Computed values

| Compound | Space group | System | Functional | Result | experiment |
|---|---|---|---|---|---|
| zinc-blende AlAs | F-43m | +1% biaxial strain in the (111) plane | rMGGAC | computed Eg^dir 3.447 eV | unstrained AlAs (zincblende, F-43m): smallest direct gap = 3.14 eV (300 K, transmission) |
| ordered Cs0.5Na0.5H | R3m | - | GGA-PBEsol | computed Eg^dir 2.401 eV | - |
| Pb2MgN6C6O6 | R-3 | - | RS-DDH | computed Eg^dir 5.779 eV | - |
| SO3 | P21/c | - | optB88-vdW | computed Eg^dir 4.971 eV | - |
| Cs2ZnPbCl6 | Fm-3m | - | r²SCAN | computed Eg^dir 3.793 eV | - |
| SrPb2O2Cl2 | C2/m | - | CAM-B3LYP | computed Eg^dir 6.290 eV | - |
| stannite Cu2ZnSiTe4 | I-42m | under biaxial strain of -2.4% in the (100) plane | HSE | computed Eg^dir 1.100 eV | unstrained Cu2ZnSiTe4 (tetragonal, I-42m): band gap = 1.47 eV |
| Al3BAs4 | R3m | - | r²SCAN | computed Eg^dir 0.657 eV | - |
| MgGeO3 | P21/m | under biaxial strain of +2.4% in the (001) plane | HSE06+D3 | computed Eg^dir 5.126 eV; energy relative to the unstrained structure 10.73 meV/atom; direction-averaged in-plane stress σip (positive for tension) 6.049 GPa | unstrained MgGeO3 (Pbca): optical gap = 5.68 eV (polycrystal, 295 K, diffuse reflectance) |
| Li2GeS3 | Imm2 | - | mBJ | computed Eg^dir 2.249 eV | - |
| zinc-blende CdS | F-43m | +0.5% biaxial strain in the (110) plane | TPSS | computed Eg^dir 1.239 eV | unstrained CdS (sphalerite, F-43m): band gap = 2.42 eV (298 K) |
| MgSnBr6 | R-3 | +3% biaxial strain in the (0001) plane | HSE | computed Eg^dir 2.225 eV; energy relative to the unstrained structure 4.553 meV/atom; direction-averaged in-plane stress σip (positive for tension) 0.795 GPa | - |